DFT results

Formula & Space group & System & Theory & Remark & Result & experiment \\
\hline
Ba$_{2}$TaO$_{4}$ & I4/mmm & at 6 GPa & r2SCAN & - & a-axis length 4.033 Å; lattice parameter c 13.21 Å; density 8.034 g cm⁻³; mean NN distance 2.184 Å; shortest Ta nearest-neighbour distance 2.016 Å; distance from tantalum to the furthest atom in its first coordination sphere 2.017 Å & - \\
SnGeSTe & Cm & - & PBEsol & - & a-axis length 7.265 Å; b 4.117 Å; lattice parameter c 13.61 Å; density 5.832 g cm⁻³; mean NN distance 2.712 Å; cell angle beta (conventional cell) 100.8 degrees & - \\
cobalt monosilicide (CoSi) & Pnma & - & r2SCAN & - & a-axis length 5.251 Å; b 2.892 Å; lattice parameter c 5.980 Å; density 6.366 g cm⁻³; mean NN distance 2.265 Å & CoSi (cubic, P213): density = 6.6 g/cm³ \\
zirconium digermanide (ZrGe$_{2}$) & Cmcm & - & r2SCAN & - & a-axis length 3.809 Å; b 15.23 Å; lattice parameter c 3.776 Å; density 7.172 g cm⁻³; mean NN distance 2.679 Å & a = 3.789, b = 14.975, c = 3.761 Å (cell quoted from the structure determination in Acta Cryst. 10, on the paper's own axes) \\
LiTlS & P3m1 & - & r2SCAN & - & a-axis length 3.975 Å; lattice parameter c 5.403 Å; density 5.467 g cm⁻³; mean NN distance 2.571 Å; shortest Li nearest-neighbour distance 2.389 Å; distance from lithium to the furthest atom in its first coordination sphere 2.389 Å & - \\
IrPtSn4 & P4/mmm & -1.6% biaxial strain in the (001) plane & r2SCAN & - & a-axis length 4.465 Å; lattice parameter c 6.526 Å; density 11.00 g cm⁻³; mean NN distance 2.754 Å; shortest Ir nearest-neighbour distance 2.748 Å; distance from iridium to the furthest atom in its first coordination sphere 2.748 Å & - \\
RbO$_{2}$Cl & Cmcm & -0.5% biaxial strain in the (001) plane & r2SCAN & - & a-axis length 6.318 Å; b 6.429 Å; lattice parameter c 7.843 Å; density 3.188 g cm⁻³; mean NN distance 1.916 Å; shortest O nearest-neighbour distance 1.573 Å & - \\
TiPt$_{2}$S$_{3}$Se$_{3}$ & Cm & - & r2SCAN+D3(BJ) & - & a-axis length 18.02 Å; b 3.573 Å; lattice parameter c 5.736 Å; density 6.938 g cm⁻³; mean NN distance 2.413 Å; cell angle beta (conventional cell) 91.67 degrees & - \\
In5N2As2Sb & R3m & - & r2SCAN & - & a-axis length 4.037 Å; lattice parameter c 51.08 Å; density 6.038 g cm⁻³; mean NN distance 2.380 Å & - \\
Be$_{2}$Zn$_{2}$TeSe$_{3}$ & Pm & -1% biaxial strain in the (100) plane & r2SCAN & - & a-axis length 6.476 Å; b 3.844 Å; lattice parameter c 6.718 Å; density 5.098 g cm⁻³; mean NN distance 2.324 Å; shortest Se nearest-neighbour distance 2.250 Å & - \\
half-Heusler VCoGe & - & - & HSE06 & - & a-axis length 5.439 Å; density 7.533 g cm⁻³; mean NN distance 2.355 Å; average nearest-neighbor distance around Ge (CN = 4) 2.355 Å & - \\
TaNbAsP & Pmm2 & - & r2SCAN & - & a-axis length 3.385 Å; b 3.394 Å; lattice parameter c 11.60 Å; density 9.467 g cm⁻³; mean NN distance 2.562 Å; shortest Ta nearest-neighbour distance 2.524 Å & - \\
PtS$_{2}$Cl$_{6}$ & P$\bar{1}$ & at 8 GPa & r2SCAN+D3(BJ) & - & a-axis length 4.675 Å; b 5.433 Å; lattice parameter c 7.458 Å; density 4.403 g cm⁻³; mean NN distance 2.100 Å; shortest Pt nearest-neighbour distance 2.235 Å & PtS2Cl6 (P-1): a = 4.339, b = 6.821, c = 8.174 Å (on the paper's own axes) \\
CdI2-type vanadium ditelluride & - & - & r2SCAN+D3(BJ) & - & a-axis length 3.699 Å; lattice parameter c 6.484 Å; density 6.618 g cm⁻³; mean NN distance 2.708 Å; average nearest-neighbor distance around Te (CN = 3) 2.708 Å & a = 3.689, c = 6.405 Å (CdI2 type) \\
AgSnF$_{6}$ & P$\bar{1}$ & +3% biaxial strain in the (001) plane & r2SCAN & doubtful: two programs disagree under PBEsol & a-axis length 5.317 Å; b 5.321 Å & AgSnF6 (P-1): a = 5.204, b = 5.253, c = 5.632 Å (powder, on the paper's own axes) \\
KTl2InBr4 & P2/m & -2.4% biaxial strain in the (100) plane & r2SCAN & - & a-axis length 8.372 Å; b 4.584 Å; lattice parameter c 7.963 Å; density 5.051 g cm⁻³; mean NN distance 3.295 Å; shortest Br nearest-neighbour distance 3.277 Å & - \\
Al$_{2}$AsSb & Pmn2$_{1}$ & at 1.5 GPa & r2SCAN & - & a-axis length 4.149 Å; b 7.200 Å; lattice parameter c 6.818 Å; density 4.087 g cm⁻³; mean NN distance 2.497 Å; shortest Sb nearest-neighbour distance 2.612 Å & - \\
chalcostibite copper antimony disulfide & - & -0.8% biaxial strain in the (001) plane & HSE06 & - & a-axis length 6.019 Å; b 3.776 Å; lattice parameter c 14.67 Å; density 4.967 g cm⁻³; mean NN distance 2.344 Å; shortest Cu nearest-neighbour distance 2.311 Å & CuSbS2 (Pnma): a = 6.018, b = 3.796, c = 14.495 Å (diffraction, on the paper's own axes); unstrained CuSbS2 (chalcostibite, Pnma): density = 4.95 g/cm³ (natural mineral) \\
Ba3MoO6 & C2/m & - & HSE06 & - & a-axis length 10.48 Å; b 6.089 Å; lattice parameter c 6.280 Å; density 5.992 g cm⁻³; mean NN distance 2.135 Å; cell angle beta (conventional cell) 123.3 degrees & - \\
TiAs$_{2}$S$_{6}$ & R3 & +0.75% biaxial strain in the (0001) plane & HSE06+D3 & - & a-axis length 6.236 Å; lattice parameter c 19.88 Å; density 2.903 g cm⁻³; mean NN distance 2.196 Å; shortest As nearest-neighbour distance 2.165 Å; distance from arsenic to the furthest atom in its first coordination sphere 2.346 Å & - \\
Hf$_{2}$SnSiO$_{8}$ & Cmm2 & - & r2SCAN & - & a-axis length 6.555 Å; b 6.600 Å; lattice parameter c 6.184 Å; density 7.842 g cm⁻³; mean NN distance 1.914 Å & - \\
Mo$_{2}$GaC MAX phase & - & +2% biaxial strain in the (0001) plane & r2SCAN & - & a-axis length 3.116 Å; lattice parameter c 12.80 Å; density 8.446 g cm⁻³; mean NN distance 2.279 Å; shortest Ga nearest-neighbour distance 2.743 Å; distance from gallium to the furthest atom in its first coordination sphere 3.116 Å & unstrained Mo2GaC (P63/mmc): a = 3.01, c = 13.18 Å (powder), density = 8.79 g/cm³ (theoretical density from lattice parameters) \\
tungsten oxytetrachloride (WOCl$_{4}$) & I4 & +1% biaxial strain in the (001) plane & r2SCAN+rVV10 & - & a-axis length 8.513 Å; lattice parameter c 3.893 Å; density 4.022 g cm⁻³; mean NN distance 2.106 Å; shortest Cl nearest-neighbour distance 2.293 Å; distance from chlorine to the furthest atom in its first coordination sphere 2.293 Å & unstrained WOCl4 (I4): a = 8.48, c = 3.99 Å; unstrained WOCl4 (tetragonal, I4): density = 3.95 g/cm³ \\
Hf$_{2}$SnS$_{2}$Se$_{4}$ & P3m1 & -1.5% biaxial strain in the (0001) plane & r2SCAN+D3(BJ) & - & a-axis length 3.673 Å; lattice parameter c 18.49 Å; density 6.577 g cm⁻³; mean NN distance 2.612 Å; shortest Sn nearest-neighbour distance 2.577 Å; distance from tin to the furthest atom in its first coordination sphere 2.666 Å & - \\
NbAu$_{2}$Ag & P4/mmm & - & r2SCAN & - & a-axis length 2.905 Å; lattice parameter c 8.246 Å; density 14.19 g cm⁻³; mean NN distance 2.888 Å & - \\
Hf$_{2}$Nb$_{5}$ & R$\bar{3}$m & - & r2SCAN & - & a-axis length 4.736 Å; lattice parameter c 20.61 Å; density 10.22 g cm⁻³; mean NN distance 2.883 Å & - \\
manganese hexafluorotitanate (MnTiF$_{6}$) & P$\bar{1}$ & - & PBEsol & - & a-axis length 5.425 Å; b 5.426 Å; lattice parameter c 5.532 Å; density 3.095 g cm⁻³; mean NN distance 1.900 Å & MnTiF6 (VF3 type, R-3c): density = 3.09 g/cm³ (powder, X-ray density) \\
Ag$_{2}$CdSiSSe$_{3}$ & Cm & +2% biaxial strain in the (001) plane & HSE06 & - & a-axis length 8.268 Å; b 8.377 Å; lattice parameter c 7.137 Å; density 5.121 g cm⁻³; mean NN distance 2.365 Å; shortest Ag nearest-neighbour distance 2.548 Å & - \\
Ti$_{4}$Pd & I4/mmm & - & r2SCAN & - & a-axis length 3.093 Å; lattice parameter c 17.21 Å; density 6.010 g cm⁻³; mean NN distance 2.754 Å & - \\
SrAuCuSi$_{2}$ & I$\bar{4}$m2 & - & r2SCAN & - & a-axis length 4.283 Å; lattice parameter c 10.12 Å; density 7.232 g cm⁻³; mean NN distance 2.622 Å; shortest Sr nearest-neighbour distance 3.259 Å; distance from strontium to the furthest atom in its first coordination sphere 3.315 Å & - \\
L12 VCo$_{3}$ & - & - & r2SCAN & - & a-axis length 3.476 Å; density 9.005 g cm⁻³; mean NN distance 2.458 Å; average nearest-neighbor distance around V (CN = 12) 2.458 Å & a = 3.564 Å (polycrystal, X-ray diffraction) \\
Pb$_{4}$SSe$_{2}$Te & P4/mmm & - & r2SCAN & - & a-axis length 4.410 Å; lattice parameter c 12.44 Å; density 7.868 g cm⁻³; mean NN distance 3.034 Å & - \\